Computed values

With DFT-PBEsol, we obtain for CuCo3LuC [P6/mmm] a ΔEf of -0.27 eV per atom.

With B3LYP, we obtain for TiCsSe2 [C2/c] ((100) in-plane biaxial strain of -3%) a maximum local spin moment of 0.886 Bohr magnetons.

With MS2, we obtain for Kr [P63/mmc] (at 1.5 GPa) a reciprocal of the direction-averaged inverse hole effective mass of 1.843 m_0.

When CaCuO2 (P4/mmm) is measured, the band gap is 1.5 eV. Calculations on CaCuO2 [P21/m] with DFT-HSE06 yield a theoretical electronic band gap of 0.00 eV.

With SevenNet-l3i5 (machine-learned potential), we obtain for BiHfBa2O6 [C2/m] a Debye temperature from elastic constants of 354.3 K.

With PET-OMat-S (machine-learned potential), we obtain for Ti2Fe3Al [P4/mmm] a V/N of 12.5 Å³/atom.

With DFT-r2SCAN, we obtain for SrCaMgSi7 [P-4m2] a mass density of 2.914 g/cm^3, a mean nearest-neighbor separation of 2.658 Å, a lattice parameter a of 4.559 Å, a unit-cell edge length c of 19.11 Å and an average distance from the Si site to the atoms in its nearest-neighbour shell of 2.535 Å.

With SCAN, we obtain for AlB3N3P [Amm2] a near-Fermi-level density of states (DOS, window half-width ≈ 0.2 eV) of 0.144 states/eV per atom.

With MS-B86bl, we obtain for Mo3Hg [Pm-3n] a V/N of 16.3 Å³/atom.

With BEEF-vdW, we obtain for Ge3SeTe2 [Pmmn] a reciprocal of the direction-averaged inverse hole effective mass of 0.182 m_0.

Calculations on Ti3PbO7 [P21/m] (-3% [010] uniaxial strain) with DFT-r2SCAN yield a V/N of 12.1 Å³/atom.

With DFT-r2SCAN, we obtain for ordered Sr0.5Ca0.5O2 [C2] a reciprocal of the direction-averaged inverse hole effective mass of 1.586 m_0, a modulus of rigidity (Hill average) of 39.09 GPa, a Young's modulus E in the Hill approximation of 101.9 GPa, a Hill-averaged Poisson ratio of 0.304 and a longitudinal wave velocity of the polycrystalline aggregate of 6.038 km/s.

In the lab, unstrained Nb3Sn (A15, Pm-3n) shows a band gap of 0 eV (a metal, no gap). With DFT-PBEsol, we obtain for A15 Nb3Sn [Pm-3n] (+1% biaxial strain in the (001) plane) a theoretical electronic band gap of 0.00 eV.

With DFT-r2SCAN, we obtain for Co3Fe3Mn [Fmm2] (-1.2% [010] uniaxial strain) a near-Fermi-level density of states (DOS, window half-width ≈ 0.2 eV) of 0.539 states/eV per atom, a spin polarization P close to the Fermi level of -42.48 %, a maximum local spin moment of 3.301 Bohr magnetons, an E_strained − E_unstrained of 1.491 meV per atom and a uniaxial stress (+ tensile, − compressive) of -3.454 GPa.

Calculations on CrFrTe2 [R-3m] with MS2 yield a total magnetic moment per atom of 0.75 Bohr magnetons per atom.

Calculations on C2H3AgClN [P21/m] with vdW-DF-cx (remark: doubtful: it includes the strain energy of another functional's geometry) yield a ΔEf of -0.02 eV per atom.

With DFT-PBEsol, we obtain for Zn2MgRb2S4 [C2/m] (remark: without LO-TO splitting) a maximum zone-center phonon frequency (no LO-TO splitting) of 336 cm⁻¹.

Calculations on Zr5S4 [I4/m] with DFT-r2SCAN yield a V/N of 20.6 Å³/atom.

Calculations on MnCaF6 [Fm-3m] with DFT-HSE06 yield a maximum local spin moment of 2.862 Bohr magnetons.

Calculations on CuBSi4N4 [P-43m] with CAM-B3LYP yield a theoretical electronic band gap of 3.29 eV.

Calculations on LiBC4N4 [P-43m] with DFT-PBEsol yield a V/N of 16.6 Å³/atom.

In the lab, unstrained TiS2 (C6 (CdI2 type), P-3m1) shows an optical gap of 0.7 eV (298 K, near-stoichiometric, slightly Ti-rich). With DFT-HSE06, we obtain for cubic titanium disulfide [Fd-3m] (-2.4% [001] uniaxial strain) a theoretical electronic band gap of 0.18 eV.

With mTASK, we obtain for MoV2O8 [C2] (remark: doubtful: a label or description may not fit the structure that was computed) a theoretical electronic band gap of 1.21 eV.

Calculations on CuP2MoSe6 [C2/c] with rev-vdW-DF2 yield a maximum local spin moment of 2.039 Bohr magnetons and an energy relative to the C2 ordering of 0.060 meV per atom.

With DFT-r2SCAN, we obtain for Pt4AgZn3 [I4/mmm] (on the lattice of Pt4CuZn3) a mean nearest-neighbor separation of 2.622 Å and an avg. NN distance at the Ag site (12 neighbors) of 2.760 Å.

Measurements on CuInS2 (I-42d) find an electron mass of 0.16 m_e. With MGGAC, we obtain for CuAu-type copper indium sulfide an electron effective mass of 0.14 m_0.

Experimentally, unstrained PtFe3 (Pm-3m) has an ordered moment of 2.7 μB (for Fe). Calculations on L12 PtFe3 [Pm-3m] ((111) in-plane biaxial strain of -0.5%) with DFT (LDA) yield a near-Fermi-level density of states (DOS, window half-width ≈ 0.2 eV) of 1.304 states/eV per atom, a Fermi velocity averaged over the Fermi surface of 2.848 10⁵ m/s, a spin polarization P close to the Fermi level of -36.64 % and a maximum local spin moment of 2.610 Bohr magnetons.

As measured, C6H10N22O4 (P-1) has a = 6.389, b = 8.242, c = 8.439 Å (single crystal, 173 K, single-crystal X-ray diffraction, on the paper's own axes). Calculations on C6H10N22O4 [P-1] with r2SCAN+D3(BJ) (remark: doubtful) yield a lattice parameter b of 8.132 Å.

With DFT-r2SCAN, we obtain for In4NPAs2 [P3m1] (2 GPa) a near-Fermi-level density of states (DOS, window half-width ≈ 0.2 eV) of 0.075 states/eV per atom.

Calculations on dicobalt germanide [P-62m] with DFT-r2SCAN yield a near-Fermi-level density of states (DOS, window half-width ≈ 0.2 eV) of 0.883 states/eV per atom, a spin polarization P close to the Fermi level of -72.71 % and a maximum local spin moment of 1.394 Bohr magnetons.

With DFT (LDA), we obtain for HgCuAgGeTe4 [C2] (C2 configuration) (remark: doubtful: it includes the strain energy of another functional's geometry) an energy relative to the I-4 ordering of 57.92 meV per atom.

With DFT (LDA), we obtain for HfZrI4Cl2 [C2] (-2% biaxial strain in the (001) plane) a V/N of 31.1 Å³/atom.